W3VS7Te (space group P3m1), ferromagnetic configuration / rev-vdW-DF2 / lattice parameter along the a axis: 3.208 Å / c lattice constant: 25.08 Å / mass per unit volume: 7.088 g/cm3 / mean nearest-neighbour distance: 2.427 Å
Ca2TaO3 (space group Immm), at 4 GPa / r2SCAN / lattice parameter along the a axis: 3.094 Å / b lattice parameter: 4.573 Å / c lattice constant: 10.20 Å / mass per unit volume: 7.115 g/cm3 / mean nearest-neighbour distance: 2.272 Å / minimum first-shell distance around Ca: 2.287 Å
Sr2CaGa2As4 (space group C2/m), under biaxial strain of -2.4% in the (001) plane / r2SCAN / lattice parameter along the a axis: 15.30 Å / b lattice parameter: 4.015 Å / c lattice constant: 7.570 Å / mass per unit volume: 4.931 g/cm3 / mean nearest-neighbour distance: 2.658 Å / minimum first-shell distance around Ca: 2.946 Å
Zr6TiV3Ag2 (space group I4mm) / r2SCAN (remark: doubtful) / lattice parameter along the a axis: 4.737 Å / c lattice constant: 21.23 Å / mass per unit volume: 6.718 g/cm3 / mean nearest-neighbour distance: 2.918 Å
Ti5Pt (space group Cmmm) / r2SCAN / lattice parameter along the a axis: 4.363 Å / b lattice parameter: 13.77 Å / c lattice constant: 3.281 Å / mass per unit volume: 7.322 g/cm3 / mean nearest-neighbour distance: 2.728 Å / minimum first-shell distance around Ti: 2.717 Å
InAl5AsSb5 (space group P3m1) / r2SCAN / lattice parameter along the a axis: 4.365 Å / c lattice constant: 21.33 Å / mass per unit volume: 4.403 g/cm3 / mean nearest-neighbour distance: 2.637 Å
Mg3Pb4S7 (space group R-3m), at 6 gigapascals / r2SCAN / lattice parameter along the a axis: 3.838 Å / c lattice constant: 68.78 Å / mass per unit volume: 6.392 g/cm3 / mean nearest-neighbour distance: 2.734 Å / minimum first-shell distance around S: 2.592 Å / longest S–neighbour distance in the first coordination sphere: 2.898 Å
carbon ditelluride (CTe2) (space group P42/mnm), at 8 gigapascals / r²SCAN+D3(BJ) / lattice parameter along the a axis: 6.416 Å / c lattice constant: 3.335 Å / mass per unit volume: 6.464 g/cm3 / mean nearest-neighbour distance: 1.923 Å / minimum first-shell distance around C: 1.923 Å / longest C–neighbour distance in the first coordination sphere: 1.923 Å
Cr3Rh4 (space group I4/mmm) / r2SCAN / lattice parameter along the a axis: 2.639 Å / c lattice constant: 25.76 Å / mass per unit volume: 10.51 g/cm3 / mean nearest-neighbour distance: 2.541 Å / minimum first-shell distance around Rh: 2.537 Å / longest Rh–neighbour distance in the first coordination sphere: 2.796 Å
Nb2SbO7F (space group Cmmm), +1.5% biaxial strain in the (001) plane / HSE06 / lattice parameter along the a axis: 6.519 Å / b lattice parameter: 10.86 Å / c lattice constant: 3.793 Å / mass per unit volume: 5.426 g/cm3 / mean nearest-neighbour distance: 1.968 Å / minimum first-shell distance around F: 2.139 Å
La2Au6Al (space group P-3m1), -0.8% strain applied along the [0001] axis / r2SCAN / lattice parameter along the a axis: 6.384 Å / c lattice constant: 5.523 Å / mass per unit volume: 12.66 g/cm3 / mean nearest-neighbour distance: 2.729 Å / minimum first-shell distance around Au: 2.606 Å / longest Au–neighbour distance in the first coordination sphere: 3.427 Å
Ru2CoNiAl4 (space group P4mm) / r2SCAN / lattice parameter along the a axis: 2.942 Å / c lattice constant: 11.52 Å / mass per unit volume: 7.125 g/cm3 / mean nearest-neighbour distance: 2.512 Å
2H-ScCuO2 (space group P63/mmc) / HSE06 / lattice parameter along the a axis: 3.230 Å / c lattice constant: 11.40 Å / mass per unit volume: 4.532 g/cm3 / mean nearest-neighbour distance: 1.908 Å / minimum first-shell distance around O: 1.837 Å / longest O–neighbour distance in the first coordination sphere: 1.837 Å; vs measured: a = 3.218, c = 11.405 Å (250 K, diffraction)
Ru3Ir2Co2 (space group R-3m) / r2SCAN / lattice parameter along the a axis: 2.663 Å / c lattice constant: 44.93 Å / mass per unit volume: 14.54 g/cm3 / mean nearest-neighbour distance: 2.604 Å
Sc4P3S (space group Cmmm) / r2SCAN / lattice parameter along the a axis: 7.490 Å / b lattice parameter: 10.58 Å / c lattice constant: 3.739 Å / mass per unit volume: 3.416 g/cm3 / mean nearest-neighbour distance: 2.632 Å / minimum first-shell distance around Sc: 2.618 Å
Zn2Ge2PAs3 (space group P1) / r2SCAN / lattice parameter along the a axis: 6.840 Å / b lattice parameter: 6.860 Å / c lattice constant: 7.939 Å / mass per unit volume: 5.028 g/cm3 / mean nearest-neighbour distance: 2.379 Å / minimum first-shell distance around As: 2.373 Å
RbKOsO2F4 (space group Cm), at 8 gigapascals / HSE06 / lattice parameter along the a axis: 9.502 Å / b lattice parameter: 5.823 Å / c lattice constant: 4.450 Å / mass per unit volume: 5.704 g/cm3 / mean nearest-neighbour distance: 2.050 Å / minimum first-shell distance around K: 2.686 Å
Si9C7 (space group R3m), at 2 GPa / r²SCAN+rVV10 / lattice parameter along the a axis: 2.810 Å / c lattice constant: 78.82 Å / mass per unit volume: 3.114 g/cm3 / mean nearest-neighbour distance: 1.873 Å / minimum first-shell distance around Si: 1.766 Å / longest Si–neighbour distance in the first coordination sphere: 2.977 Å
CoAgAl2 (space group Fm-3m), at 5 gigapascals / r2SCAN / lattice parameter along the a axis: 5.949 Å / mass per unit volume: 6.965 g/cm3 / mean nearest-neighbour distance: 2.576 Å / minimum first-shell distance around Al: 2.576 Å / longest Al–neighbour distance in the first coordination sphere: 2.576 Å / volumetric strain: -3.062 %
Be2F3I (space group Cm) / HSE06+D3 / lattice parameter along the a axis: 11.63 Å / b lattice parameter: 4.628 Å / c lattice constant: 4.776 Å / mass per unit volume: 2.772 g/cm3 / mean nearest-neighbour distance: 1.700 Å / conventional unit cell angle β: 109.8 °
Sc2Hf5ZrN8 (space group I4/mmm) / r2SCAN / lattice parameter along the a axis: 6.387 Å / c lattice constant: 9.032 Å / mass per unit volume: 10.69 g/cm3 / mean nearest-neighbour distance: 2.244 Å / minimum first-shell distance around Sc: 2.258 Å / longest Sc–neighbour distance in the first coordination sphere: 2.258 Å
MoP2 (space group Cmc21), -0.8% biaxial strain in the (001) plane / r2SCAN / lattice parameter along the a axis: 3.137 Å / b lattice parameter: 11.11 Å / c lattice constant: 5.029 Å / mass per unit volume: 5.986 g/cm3 / mean nearest-neighbour distance: 2.261 Å / minimum first-shell distance around Mo: 2.468 Å; vs measured: MoP2 (Cmc21): a = 3.13, b = 11.12 Å (single crystal, single-crystal X-ray diffraction, on the paper's own axes)
Pd5CuCd4 (space group P4/mmm) / r2SCAN / lattice parameter along the a axis: 3.050 Å / c lattice constant: 17.50 Å / mass per unit volume: 10.66 g/cm3 / mean nearest-neighbour distance: 2.757 Å / minimum first-shell distance around Pd: 2.602 Å / longest Pd–neighbour distance in the first coordination sphere: 3.050 Å
MoAl12 (space group Im-3) / r2SCAN / lattice parameter along the a axis: 7.530 Å / mass per unit volume: 3.265 g/cm3 / mean nearest-neighbour distance: 2.709 Å; vs measured: a = 7.573 Å (powder diffraction), density = 3.28 g/cm³ (pycnometric)